Simulation summary

formula; symmetry; case; functional; remark; calculated band gap [eV]; experiment
CsBiCl6; R-3m; -; evGW@r²SCAN; -; 3.95; -
Ga2Al2N3P; R3m; -0.5% biaxial strain in the (0001) plane; SG4; -; 0.00; -
tetragonal VTlCsF₂Br₄; I-4m2; -; DD-r²SCANH; -; 3.62; -
orthorhombic Ru₄Zr₂HfGe₂Si₂; Immm; -; DFT (LDA); -; 0.00; -
cubic Pt₇W; Fm-3m; -; rVV10; -; 0.00; -
Cu2ZnSnS4; Aem2; -; DFT-r2SCAN; -; 0.00; -
cubic BiVO₃; Pm-3m; in the AlBiO₃ lattice; DFT (LDA); -; 0.00; -
triclinic C₇H₉NO₂S; P1; -; r²SCAN+D3(BJ); -; 4.34; -
LaAlHfO5; C2/c; -; DD-r²SCANH; -; 6.09; -
monoclinic Al₃Cd₂ZnV; C2/m; -; DFT-HSE06; -; 0.00; -
W2SnS5Te; Cm; -; rev-vdW-DF2; -; 0.18; -
InAl3S4; P63mc; -; PBEsol+D3(BJ); -; 1.38; -
orthorhombic CdCu₂GeTe₄; Ama2; -; DFT-HSE06; -; 0.00; -
tetragonal AuNiAg₂; P4/mmm; -; DFT-HSE06; -; 0.00; -
cubic CoRhMnSi; F-43m; (001)-plane biaxial strain: -3%; HSE12; -; 0.00; -
tetragonal PdPt₂Co; P4/mmm; uudd state; OFR2; -; 0.00; -
TiSnS2Te2; P-3m1; -; DFT-HSE06; -; 0.00; -
orthorhombic VOBr₃; Aem2; -; HSE06+D3; -; 3.36; -
monoclinic Co₂RuFeY₄; Pm; (010)-plane biaxial strain: +1.5%; DFT-HSE06; doubtful: the cell isn't fully relaxed; 0.00; -
monoclinic ScCl₃; P2₁/c; external pressure of 8 GPa; HSE06+D3(BJ); -; 3.96; -
Cu2CdSnS4; Pmm2; on the lattice of Cu2CdSnSe4; DFT-HSE06; -; 0.31; unstrained Cu2CdSnS4 (tetragonal, I-42m): band gap = 1.38 eV
triclinic C₃₂H₂₂CuN₈O₄S₄; P1; external pressure of 2 GPa; AK13; -; 0.47; -
Ir3Ge; Pm-3m; on the lattice of Ni3Ge; HISS; -; 0.00; -
orthorhombic HgCl₂; Pnma; (100)-plane biaxial strain: +1.5%; evGW0@r²SCAN; -; 5.87; unstrained HgCl2 (Pnma): band gap = 4.4 eV
wurtzite BeSe; P63mc; -; TPSSh; -; 3.96; BeSe (F-43m): band gap = 4.0 eV
monoclinic Zn₄Ag₄ScYSr₂; C2/m; under +3.38% shear between [001] and [010]; DFT-HSE06; -; 0.00; -
trigonal Al₂Pt₂LaMg; P-3m1; -; DFT-PBEsol; -; 0.00; -
monoclinic C₂H₂Cl₄; P2₁/c; -; GW (G0W0@r²SCAN); -; 8.57; -
monoclinic AuNCO; Pm; in the AgNCO lattice; GW (G0W0@HSE06); -; 1.42; -
triclinic C₃₀H₁₂O₄; P-1; external pressure of 2 GPa; HSE06+D3; -; 1.94; C30H12O4 (P-1): optical gap = 2.2 eV (film, UV-vis absorption onset)
triclinic Nb₂VCr₂N₅; P1; Cm-ordered; DFT-HSE06; -; 0.00; -
orthorhombic NiPtPd₂Si₄; Amm2; -; DFT-r2SCAN; -; 0.00; -